Computed values

Compound, Space group, Case, Theory, Result, experiment
rhodochrosite (manganese carbonate), R-3c, -, vdW-DF2, calculated smallest valence-to-conduction band separation at the same k-point 2.31 eV, -
Th3P4-type La3Te4, -, -, revPBE+D3, a-axis lattice constant 9.499 Å, "a = 9.626 Å (cubic Th3P4 type, 300 K, powder XRD Rietveld)"
argyrodite-type Ag7AsS6, -, -, LAK, a-axis lattice constant 10.813 Å, a = 10.475 Å (diffraction)
indium phosphide, -, -, r2SCANh, orientation-averaged shear modulus G 35.8 GPa; E_iso 92.0 GPa; isotropic Poisson ratio ν 0.284; elastic stiffness c11 102 GPa; elastic stiffness c12 55.5 GPa; elastic stiffness c13 55.5 GPa, "shear modulus 34.3 GPa (isotropic average of measured elastic constants), Young's modulus 86 GPa, Poisson's ratio 0.369 (zincblende, 300 K, stress and strain within {111} plane; derived from measured elastic constants, ultrasonic wave velocity), C11 102.2 GPa (zinc blende, 300 K), C12 57.6 GPa (single crystal, 298 K)"
dolomite (calcium magnesium carbonate), -, -, LDA, ε_inf 2.87, -
α-calcium tetraborate, -, -, MS2, V/N 9.9 Å^3/atom, -
rocksalt rubidium iodide, Fm-3m, r2SCAN+rVV10 optimized structure, DD-RSH-CAM with spin-orbit coupling, calculated band-gap energy 6.38 eV, band gap 6.1 eV (rocksalt)
beta-dimolybdenum nitride, -, -, rev-vdW-DF2, V/N 12.0 Å^3/atom, volume 11.76 Å³/atom (diffraction)